Computed values

| Crystal | Symmetry | System | lab value | Method | Remark | Ionization energy [eV] |
|---|---|---|---|---|---|---|
| aluminum orthophosphate | #4 | (001) face, slab thickness = 13.5 Å | - | PBE+D3 | - | 7.82 |
| Hg2STe | #160 | (11-20) face, slab thickness = 8.8 Å | - | r2SCAN | - | 5.39 |
| potassium iodide | - | film with its surfaces parallel to the (001) planes, thickness of about 11 Å, with substitution of the outermost K by Na | - | HSE06@PBE | - | 6.78 |
| CaFCl | #194 | (11-20) face, slab thickness = 5.9 Å | - | PBE+D3(BJ) | - | 6.33 |
| YScN2 | P4/mmm | (110) surface, 9.5 Å film | - | PBE | - | 3.15 |
| CaZn2Sb2 | #164 | (11-20) face, slab thickness = 4.5 Å | - | PBEsol | - | 4.62 |
| hafnium titanate | #13 | (001) face, slab thickness = 10.1 Å | - | r2SCAN | - | 6.26 |
| Hg2SSe | #156 | (11-20) face, slab thickness = 8.5 Å | - | PBE | - | 5.52 |
| BaHfTe3 | #62 | (100) face, slab thickness = 4.0 Å | - | PBE0@PBE | - | 5.37 |
| aluminum orthoniobate | #60 | (010) face, slab thickness = 11.3 Å | - | r2SCAN | - | 7.10 |
| tetragonal GeS2 | I-42d | (110) surface, 7.9 Å film | - | HSE06 | - | 7.36 |
| alpha-PbO | P4/nmm | sheet, 2 layers | - | LAK | - | 4.37 |
| BiSbTe3 | - | sheet | - | PBE | - | 5.20 |
| Pb5S3Se2 | #71 | (010) face, slab thickness = 9.2 Å | - | PBEsol | - | 4.55 |
| corundum-type In2O3 | R-3c | (0001) surface, 7.4 Å film | In2O3 (Ia-3): ionisation energy = 8.15 eV | r2SCAN+rVV10 | - | 6.75 |
| SrFCl | P63/mmc | (11-20) surface, 8.2 Å film | - | PBEsol | - | 6.77 |
| Sn3SiGeC3 | #160 | (11-20) face, slab thickness = 3.6 Å | - | HSE06 | - | 4.60 |
| SrCd2Sb2 | - | film with its surfaces parallel to the (11-20) planes, slab thickness of about 9 Å | - | r2SCAN | - | 4.11 |
| diamond (carbon) | - | (111) face, 12.4-Å-thick slab passivated with hydrogen | - | PBE | - | 3.53 |
| ZnSiAsSb | - | film with its surfaces parallel to the (11-20) planes, roughly 8 angstroms thick, using the ordered phase's crystallographic axes, outermost arsenic atoms replaced by phosphorus | - | PBEsol | - | 4.97 |
| ScGaN2 | #156 | (11-20) face, slab thickness = 5.0 Å | - | PBEsol | - | 4.46 |
| Zn2PI | - | 2D form | - | PBE | doubtful | 4.47 |
| SnSSe | - | 2D form | - | HSE06 | doubtful | 6.83 |
| HgCd2SeTe2 | I-4m2 | (100) surface, 9.2 Å film | - | PBE | - | 5.21 |
| CdZnSSe | #26 | (010) face, slab thickness = 21.1 Å | - | LDA | - | 5.87 |
| CdI2-type magnesium dibromide | - | 2D form, N = 2 layers | - | PBE+D3(BJ) | - | 7.31 |
| K2Pb2Si2O7 | #147 | (10-10) face, slab thickness = 14.9 Å | - | PBEsol | - | 4.72 |
| Zn2STe | #156 | (11-20) face, slab thickness = 4.0 Å | - | HSE06 | - | 6.47 |
| Y2Si3N4O3 | P-421m | (100) surface, 7.6 Å film | - | PBEsol | - | 4.41 |
| LiBGeO4 | #82 | (100) face, slab thickness = 4.6 Å | - | HSE06@PBE | - | 8.31 |
| LaCuOSe | P4/nmm | (100) surface, 6.1 Å film | - | PBE | - | 3.30 |
| cuprite (dicopper oxide) | - | (111) face, slab thickness = 5.0 Å | ionisation energy = 5.78 eV ((111) face, 90 K, 6 eV laser photoemission) | LDA | - | 5.64 |